- RaCaTi2O6 (Pm-3m): r2SCAN+rVV10 mean atomic volume 12.3 A^3/atom
- CaZn7Co15GaS32 (R3m): r²SCAN mean atomic volume 16.1 A^3/atom
- Zr2Sb2N (P-3m1): r²SCAN mean atomic volume 21.3 A^3/atom
- MnRh2Ga2Al2 (R-3m): r²SCAN mean atomic volume 14.8 A^3/atom
- Ti17O32 (Imm2): r²SCAN mean atomic volume 11.3 A^3/atom
- Y5Pd2Au (I4/mcm): r²SCAN mean atomic volume 24.9 A^3/atom
- YCuMg2W4O16 (P2/c): HSE06 mean atomic volume 11.7 A^3/atom
- Sr2MgN2 (I4/mmm): r2SCAN+rVV10 mean atomic volume 19.9 A^3/atom
- NbW4 (I4/m): r²SCAN mean atomic volume 16.2 A^3/atom
- KHf5Ta3Sb4S24 (P312): r²SCAN mean atomic volume 29.4 A^3/atom
- Sr15SiO16 (R3m): r²SCAN mean atomic volume 17.1 A^3/atom
- Hf8HgZn2C6Bi (P21/m): r²SCAN mean atomic volume 15.5 A^3/atom
- hafnium monosilicide (I4/mmm): r²SCAN mean atomic volume 19.7 A^3/atom [measured: HfSi (Pnma): volume 16.97 Å³/atom (diffraction)]
- Ti47RuBeGe47 (Pm): r²SCAN mean atomic volume 15.8 A^3/atom
- TlPd2O4 (I41/a): r²SCAN mean atomic volume 12.0 A^3/atom
- GaO(NH2) (Pmm2): r2SCAN+rVV10 mean atomic volume 8.5 A^3/atom
- Mg4ON2 (Fd-3m): r2SCAN+rVV10 mean atomic volume 12.1 A^3/atom
- V2Mo2O11 (Pmn21): r²SCAN mean atomic volume 13.4 A^3/atom
- BiZnO2F (P4mm): r2SCAN+D4 mean atomic volume 14.3 A^3/atom
- CsC4 (Pmma): r2SCAN+rVV10 mean atomic volume 12.9 A^3/atom
- BaCrO4 (I41/a): r²SCAN mean atomic volume 15.7 A^3/atom [measured: BaCrO4 (Pnma): volume 15.38 Å³/atom (diffraction)]
- BiAl3Te6 (C2/m): r2SCAN+rVV10 mean atomic volume 33.3 A^3/atom
- KCuSi4O9 (C2/m): r²SCAN mean atomic volume 15.7 A^3/atom
- Sr2GeSi7O18 (P1): r²SCAN mean atomic volume 13.9 A^3/atom